Computed values

HfRuN (No. 129) by WC → calculated Eg 0.00 eV
Cd3BiClI2 (No. 6) by r2SCAN → ΔEf -0.63 eV per atom
Cu2GeS2Se (No. 44), under biaxial strain of -0.5% in the (001) plane by HSE06 (remark: doubtful) → calculated minimum vertical band gap 0.777 eV
Ca6PtAg (Amm2), +1.5% uniaxial strain along [010] by TM → electronic DOS in a window of about ±0.2 eV centered on the Fermi energy 0.748 states/eV per atom
strontium iodide (No. 166) by BEEF-vdW → volume 50.7 Å³/atom; vs observed: SrI2 (Pbca): volume = 41.45 Å³/atom (diffraction)
CsAcF4 (P4/mmm) by WC → CBM effective mass 0.50 m_0
cesium silver bismuth chloride double perovskite (No. 225) by r2SCAN → calculated Eg 2.18 eV; vs observed: band gap = 2.77 eV (cubic double perovskite, powder, optical absorption)
PdNi2In (P4/mmm) by PBEsol → magnetic moment per atom 0.15 μB per atom
RbLi2P (No. 166) by WC → lowest ω_opt(Γ) (< 0 if imaginary) 55.19 cm^-1
lead hafnate (No. 160), under biaxial strain of -2.25% in the (0001) plane by N12-SX → calculated Eg 4.30 eV; vs observed: unstrained PbHfO3 (perovskite, Pbam): band gap = 3.4 eV (optical measurement)
NbPd4 (No. 87) by HSE06 → volume 15.2 Å³/atom
Zr2TaVN4 (No. 156) by r2SCAN → ab-plane electron-phonon resistivity at room temperature 107.1 μΩ·cm, phonon-limited electrical resistivity ρc at room temperature 83.67 μΩ·cm, total EPC strength λ 0.760, electron mean free path at room temperature 2.399 nm
La2InFeO6 (R-3), on the lattice of La2GaFeO6 by HSE06 → calculated Eg 3.30 eV
TiMo2Nb3C3 (R3) by r2SCAN+SOC → ΔEf -0.51 eV per atom
Ag5ScF8 (C2/m) by r2SCAN → ΔEf -2.01 eV per atom
LaRhSn3 (No. 107) by vdW-DF-cx → ΔEf -0.63 eV per atom